Calculations on ferroelectric TaLiO₃ (+1.5% (0001) biaxial strain) with PET-MAD-S 1.6+D3(BJ) (machine-learned potential) (remark: without LO-TO splitting) yield a maximum zone-center phonon frequency (no LO-TO splitting) of 908 cm-1.
With rSCAN, we obtain for rutile SnO₂ a hole conductivity effective mass (directional harmonic mean) of 1.462 mₑ.
Calculations on Ge₆O [P3̄1m, no. 162] (P = 20 GPa) with GFN1-xTB (tight binding) (remark: doubtful: it relaxed to a cell whose proportions differ from the given one's by over 8%) yield a density of states N(E) averaged over approximately EF ± 0.2 eV of 0.568 states/eV per atom.
With PBE+D3(BJ), we obtain for Ga6AlN3As4 [R3m] (+1% biaxial strain in the (0001) plane) an energy difference ΔE with respect to the unstrained lattice of 1.901 meV per atom and a mean in-plane stress (negative in compression) of 1.669 GPa.
Calculations on NiPt₃Si₄ [Pmc2₁, no. 26] (+0.75% (001) biaxial strain) with SevenNet-l3i5 (machine-learned potential) yield an energy difference ΔE with respect to the unstrained lattice of 1.010 meV per atom and a mean in-plane stress (negative in compression) of 1.479 GPa.
Calculations on ZnCo₃F₈ [P2/m, no. 10] with GGA-PBEsol yield a calculated bandgap energy of 0.2 eV.
Measurements on ZnCaF4 (I41/a) find a volume of 13.00 Å³/atom (diffraction). Calculations on ZnCaF₄ [P4/mmm, no. 123] with PET-MAD-S 1.6 (machine-learned potential) yield a volume per atom of 12 A^3/atom.
Calculations on WAs [P6₃mc, no. 186] with GGA-PBE yield a volume per atom of 17 A^3/atom.
With MACE-MPA-0 (machine-learned potential), we obtain for Ge3Si3N8 [Pm] (+1.5% biaxial strain in the (001) plane) an energy difference ΔE with respect to the unstrained lattice of 5.737 meV per atom and a mean in-plane stress (negative in compression) of 5.200 GPa.
Calculations on Al₃CuNi [P3m1, no. 156] (under +3.6% shear between [11̄00] and [0001]) with PET-OMAD-S (machine-learned potential) yield an energy difference ΔE with respect to the unstrained lattice of 4.213 meV per atom and a shearing stress of 2.654 GPa.
Experiment gives InNaTe2 (I4/mcm) a = 8.33, c = 7.27 Å. Calculations on InNaTe₂ [I4/mcm, no. 140] with GGA-PBEsol yield a mass density of 5.425 g/cm^3, an average distance from each atom to its closest neighbor of 2.987 Å, a cell parameter a of 8.219 Å, a lattice constant c of 7.124 Å and an In-site bond length averaged over the 4 nearest neighbours of 2.822 Å.
Calculations on Pd₅La [P6/mmm, no. 191] (+1.5% (0001) biaxial strain) with r²SCAN yield a density of states N(E) averaged over approximately EF ± 0.2 eV of 0.814 states/eV per atom and a mean in-plane stress (negative in compression) of 2.926 GPa.